formula  symmetry  theory  V/N [Å³/atom]  measured
CeO6Te2  P21/c, monoclinic  DFT-r2SCAN  15.5  volume 15.12 Å³/atom (diffraction)
Ga2Ni7Sc3  R-3m, rhombohedral  DFT-r2SCAN  13.6  -
F6In2Si  P-3m1, trigonal  DFT-r2SCAN  15.5  -
BaO4TlV  Pnma, orthorhombic  DFT-r2SCAN  17.4  volume 17.25 Å³/atom (diffraction)
Ca2O6RuSb  P21/c, monoclinic  DFT-r2SCAN  11.8  -
Ga2GeY2  C2/m, monoclinic  DFT-r2SCAN  21.9  -
Cs3F7Np  Cm, monoclinic  DFT-r2SCAN  24.4  -
CrN5SrU2  Immm, orthorhombic  DFT-r2SCAN  13.4  -
Mo3OsBe8  P3m1  DFT-r2SCAN  10.1  -
SnYZn  P63/mmc, hexagonal  DFT-r2SCAN  23.1  -
NH4Sb(PO4)F·H2O  P-1, triclinic  r2SCAN+rVV10  10.1  -
AgBiCl6Mn  P-31c, trigonal  r2SCAN+U+rVV10  25.3  -